First-principles data

According to hybrid DFT (HSE06), Ba4Zr3O10 (I4/mmm) has a calculated smallest direct gap of 4.896 eV.
At the hybrid DFT (HSE06) level, Pb$_2$GaNbO$_6$ (lead gallium niobium oxide) (Fm$\bar{3}$m) shows an electron effective mass of 0.27 electron masses.
According to DFT (r2SCAN), CsPo (Pbam) (+1% biaxial strain in the (001) plane) has an electron effective mass of 0.78 electron masses.
At the hybrid DFT (HSE06) level, CsKLaBiTe$_4$ (P2/m) shows a formation energy of -1.2 eV per atom.
At the rev-vdW-DF2 level, BCl3 (P63/m) (at 8 GPa) shows a bulk modulus of 50 GPa.
According to rev-vdW-DF2, AlB$_2$N$_3$ (C2/m) (at 1 GPa) has a calculated band gap of 2.7 eV.
At the DFT-PBEsol level, intermetallic Co$_5$AuAgIn$_5$ (Cm) shows a formation energy of 0.1 eV per atom.
According to DFT (LDA), CsCl-type CuTi has a volume of 14 Å³ per atom. In experiments on CuTi (P4/mmm), the volume is 14.08 Å³/atom (diffraction).
At the r2SCAN+SOC level, Zr4TaC5 (I4/m) shows a volume of 13 Å³ per atom.
At the SOGGA level, SnW$_2$O$_8$ (tin tungsten oxide) (P$\bar{3}$m1) shows a calculated smallest direct gap of 4.079 eV.
At the DFT (LDA) level, Mg$_2$Cu$_3$SbO$_6$ (R$\bar{3}$c) (-2.4% biaxial strain in the (10-10) plane) shows a calculated smallest direct gap of 1.342 eV.
At the DFT-PBEsol level, Lu3C2 (P-3m1) shows a calculated band gap of 0.0 eV.
According to EAM (force field), intermetallic Fe$_2$PtPd (Pmmm) has a bulk modulus of 187 GPa.
According to PBEsol+U, intermetallic Gd$_9$ZnGa$_2$ (Cmmm) has a magnetic moment of 5.8 μB per atom.
According to DFT-PBEsol, Be2Ge2P3Sb (C2) (remark: doubtful) has a mean electronic relative permittivity of 12.98 and a long-wavelength refractive index (mean over directions) of 3.603.
According to optPBE-vdW, intermetallic FeCoPt$_5$ (R3m) (+1.5% uniaxial strain along [0001], other dimensions held) has a magnetic moment of 0.9 μB per atom.
According to GW (G0W0@r2SCAN), rhombohedral S (R-3) (at 0.5 GPa) has a calculated smallest direct gap of 3.980 eV.
At the PET-MAD-S 1.6 (machine-learned potential) level, CaSnTe$_2$ (calcium tin telluride) (P4/mmm) shows a shear modulus (Hill average) of 24.59 GPa, a Young's modulus (Hill average) of 61.59 GPa, an elastic constant C11 of 73.35 GPa, an elastic constant C12 of 39.48 GPa, an elastic constant C13 of 11.29 GPa and an elastic constant C33 of 102.8 GPa.
According to DFT-PBEsol, AuInGeSe$_2$S$_2$ (C2) (-0.8% uniaxial strain along [100]) has an electron effective mass of 0.10 electron masses.
According to DFT-PBEsol, TiCo5 (F-43m) (+1.5% biaxial strain in the (001) plane) (remark: doubtful) has a density of 8.236 g/cm³, a mean distance to the nearest neighbour of 2.408 Å, a shortest distance from Co to its first shell of neighbours of 2.280 Å, a longest distance from Co to its first shell of neighbours of 2.821 Å and a strain normal to the (001) plane of -1.430 %.
At the DFT (r2SCAN) level, Y2Ru3Cu (R-3m) shows a formation energy of -0.3 eV per atom.
According to PET-MAD-S 1.6 (machine-learned potential), Mo$_2$GaC MAX phase (P6$_3$/mmc) (-0.75% uniaxial strain along [11-20]) has an energy relative to the unstrained cell of 0.442 meV/atom and a uniaxial stress, positive in tension of -1.365 GPa.
According to DFT (r2SCAN), Au$_2$ZnSnS$_4$ (gold zinc tin sulfide) (I$\bar{4}$2m) (remark: doubtful: two programs disagree under PBEsol) has a lattice constant c of 11.78 Å.
At the MS-PBEl level, Mg2Cu3Si (R-3m) shows a formation energy of -0.2 eV per atom.